First-principles data

AlFHfN2 in P-6m2 by GGA-PBE -> mean atomic volume 11.7 Å³/atom
Ta-Mn-Fe compound TaMnFe4 in P-6m2 by MACE-MPA-0 (machine-learned potential) (remark: without LO-TO splitting) -> highest optical phonon frequency at Γ 294 cm^-1
ZrAg in Pm-3m by DFT-LDA -> density of states N(E) averaged over approximately E_F ± 0.2 eV 1.440 states/eV per atom, mean Fermi speed 3.037 10⁵ m/s, ΔE (vs. P4/nmm phase) 136.0 meV/atom
AlAs3P2Sb4 in I-4m2 by PET-OMat-S (machine-learned potential) -> E_f 0.23 eV atom⁻¹
SrZrO3 in Cmcm by CHGNet 0.3.0 (machine-learned potential) -> mean atomic volume 14.4 Å³/atom [experiment: SrZrO3 (Pnma): volume 13.79 Å³/atom (diffraction)]
ε-InSe in P-6m2 by PBE+D3(BJ) (remark: doubtful: the gap is so narrow that the bands may be inverted) -> hole effective mass (harmonic mean over directions) 0.094 m_0 [experiment: InSe (γ, R3m): hole mass 0.17 m_e (along c, photoluminescence)]
rocksalt BrNa by PBE+SOC -> calculated lowest direct band-gap energy E_dir 4.022 eV [experiment: band gap 7.4 eV]
O3-NaO2Sc, +4.5% biaxial strain in the (0001) plane, other dimensions held by GGA-PBEsol (remark: without LO-TO splitting) -> highest optical phonon frequency at Γ 481 cm^-1
Cl2OSr2 in Cmmm by HSE06@PBE -> calculated lowest direct band-gap energy E_dir 5.445 eV
ordered PdGe0.5Si0.5 in P21 by PBE+rVV10L -> calculated bandgap 0.00 eV
rhombohedral BaTiO3 in R3m, -2% biaxial strain in the (0001) plane by GW (G0W0@PBEsol) -> calculated lowest direct band-gap energy E_dir 4.412 eV [experiment: unstrained BaTiO3 (tetragonal, P4mm): smallest direct gap 3.05 eV (single crystal, 298 K, from k^2 extrapolation, optical absorption edge)]
purple plague (Al2Au), +0.75% uniaxial strain along [001] by EAM (force field) (remark: without LO-TO splitting) -> highest optical phonon frequency at Γ 194 cm^-1
magnesium cadmium zinc oxide Mg2CdZn5O8 in R3m, +0.75% biaxial strain in the (0001) plane by GGA-PBE -> elastic strain energy 0.594 meV/atom, half-trace of the in-plane stress tensor (compression negative) 1.554 GPa
strontium titanium lead oxide Sr2TiPbO6 in P4/mmm by HSE -> calculated lowest direct band-gap energy E_dir 1.881 eV
Ti-Al compound TiAl in P-6m2 by GGA-PBE (remark: without LO-TO splitting) -> highest optical phonon frequency at Γ 336 cm^-1
Hg2S2SeZn in P3m1 by PW91 -> calculated bandgap 0.00 eV